DFT results

Calculations on RhAuSe₂ [P6₃/mmc] with SevenNet-0 (machine-learned potential) (remark: without LO-TO splitting) yield a highest-frequency Γ mode without LO–TO splitting of 231 1/cm.
Calculations on NiCo₅Fe₂ [I4/mmm] (uniaxial strain ε = -3% along [001]) with DFT (PBEsol) yield a lattice parameter along the a axis of 4.991 Å, a lattice parameter c of 6.752 Å, a density of 9.184 g/cc, a mean nearest-neighbour distance of 2.442 Å, a shortest Fe nearest-neighbour distance of 2.442 Å and a longest Fe–neighbour distance in the first coordination sphere of 2.495 Å.
Calculations on C₄Br₂F₆Te [C2/c] (P = 3 GPa) with HSE06+D3 yield a cell volume per atom of 15.6 A^3/atom.
Calculations on MgCd3Se4 [P21/m] with HSE06 hybrid DFT yield a calculated band-gap energy of 0.71 eV.
With LC-ωPBE, we obtain for C₅H₆N₂O₄ [P1̄] a calculated direct gap E_g,dir of 10.87 eV.
With GAM, we obtain for CrMo₄Si₃ [I4/mcm] a DOS near E_F (about ±0.4 eV) of 0.729 states/eV per atom.
Calculations on B₄NP₂As [Pmm2] with RPA@r²SCAN yield an enthalpy of formation of -0.21 eV/atom.
Calculations on thallous fluoride (TlF) [Cmcm] with rev-vdW-DF2 yield an enthalpy of formation of -1.78 eV/atom. Experiment gives TlF (Pbcm) a formation enthalpy of -324.7 kJ/mol (298 K).
With HSE06 hybrid DFT, we obtain for Zn₄K₂Cs₂Sb₃P [Cm] a shortest Cs nearest-neighbour distance of 3.827 Å and a longest Cs–neighbour distance in the first coordination sphere of 4.533 Å.
With r2SCAN meta-GGA, we obtain for trigonal V₂ErK₃O₈ an enthalpy of formation of -2.87 eV/atom.
With DFT (PBEsol), we obtain for Al₄InAs₄Sb [I4̄m2] a harmonic mean of the directional hole effective masses of 0.173 m0.
Calculations on BaNiF6 [R-3m] (+4.5% biaxial strain in the (0001) plane, other dimensions held) with DFT (PBEsol) (remark: doubtful) yield a conduction-band effective mass of 2.33 m0.
With HSE12s, we obtain for Ga₂CoIr [P4/mmm] a DOS near E_F (about ±0.2 eV) of 0.185 states/eV per atom, a spin polarisation in the vicinity of the Fermi level of -12.76 % and a largest on-site spin moment of 1.588 Bohr magnetons.
With HSE06 hybrid DFT, we obtain for gallium(II) selenide (GaSe) [Pnnm] a calculated direct gap E_g,dir of 2.191 eV and a median optical transition energy E_med of 4.476 eV. Experiment gives GaSe (P-6m2) a smallest direct gap of 2.13 eV (10 K, quoted from Cingolani 1988).
With HSE06 hybrid DFT, we obtain for Mn₄P₃ [C2/m] a calculated band-gap energy of 0.00 eV.
With HSE06 hybrid DFT, we obtain for niobium disulphide (NbS₂) [I4₁/a] a cell volume per atom of 20.3 A^3/atom.
With HSEsol, we obtain for Bi₂Li₄Ba [R3̄m] a calculated band-gap energy of 0.84 eV.
With r2SCAN meta-GGA, we obtain for Eu₂STe [P4/mmm] an enthalpy of formation of -2.12 eV/atom.
Calculations on NiTi₃ [Pm3̄n] with HSE06 hybrid DFT yield a DOS near E_F (about ±0.2 eV) of 0.807 states/eV per atom.
With SCAN+rVV10, we obtain for AuRb₅O₂Se [P4/mmm] a conduction-band effective mass of 0.90 m0.
With DFT-LDA, we obtain for wurtzite ZnS [P63mc] (started as wurtzite) (remark: doubtful: it includes the strain energy of another functional's geometry) a relative total energy (P3m1 phase taken as zero) of 2.98 meV per atom.
With r2SCAN meta-GGA, we obtain for ScNi3Ga2 [P63/mmc] (-1% uniaxial strain along [0001]) a lattice parameter along the a axis of 4.057 Å, a lattice parameter c of 11.22 Å, a density of 7.486 g/cc, a mean nearest-neighbour distance of 2.467 Å, a shortest Sc nearest-neighbour distance of 2.705 Å and a longest Sc–neighbour distance in the first coordination sphere of 2.972 Å.
With HSE06 hybrid DFT, we obtain for UCr4C4 [I4/m] an enthalpy of formation of 0.25 eV/atom.
Calculations on C₄H₈N₂O₂Se [P1̄] (biaxially strained by +1% in the (010) plane, cell otherwise fixed) with HSE06+D3 (remark: doubtful: the cell may not be fully relaxed) yield a conduction-band effective mass of 3.26 m0.
With HSE12s, we obtain for ScB4N5 [Imm2] a calculated direct gap E_g,dir of 1.292 eV and a median optical transition energy E_med of 9.569 eV.
Calculations on ScB4P5 [I-4] with DFT (PBEsol) (remark: doubtful) yield a conduction-band effective mass of 0.61 m0.
With DFT (PBEsol), we obtain for Ca2MgAg4Al3 [P-4m2] (remark: without LO-TO splitting) a highest-frequency Γ mode without LO–TO splitting of 294 1/cm.
Calculations on Co₆IrNb [P4/mmm] with DFT (PBEsol) yield an enthalpy of formation of -0.04 eV/atom.
With MACE-MPA-0 (machine-learned potential), we obtain for ZrAl₂O₅ [Cmcm] a Voigt–Reuss–Hill shear modulus of 72.40 GPa, a VRH-averaged elastic modulus E of 187.6 GPa, an isotropic Poisson ratio (VRH) of 0.296, an aggregate compressional wave velocity V_P of 7.857 km/s, a polycrystalline transverse sound velocity of 4.231 km/s and a θ_D from elastic constants of 622.0 K.
Calculations on Y₂TeS [P6₃/mmc] with DFT-LDA yield a DOS near E_F (about ±0.2 eV) of 0.259 states/eV per atom, a Voigt–Reuss–Hill shear modulus of 50.27 GPa, a VRH-averaged elastic modulus E of 127.5 GPa, an elastic stiffness constant C11 of 134.0 GPa, an elastic stiffness constant C12 of 60.11 GPa and an elastic stiffness constant C13 of 71.97 GPa.
With HSE06 hybrid DFT, we obtain for PtRu₃ [Imm2] an enthalpy of formation of 0.08 eV/atom.
Calculations on GaNi₂Eu [P6₃/mmc] with r2SCAN meta-GGA yield a DOS near E_F (about ±0.2 eV) of 1.404 states/eV per atom, a spin polarisation in the vicinity of the Fermi level of 63.18 %, a Voigt–Reuss–Hill shear modulus of 33.91 GPa, a VRH-averaged elastic modulus E of 88.10 GPa, an elastic stiffness constant C11 of 174.6 GPa and an elastic stiffness constant C12 of 73.30 GPa.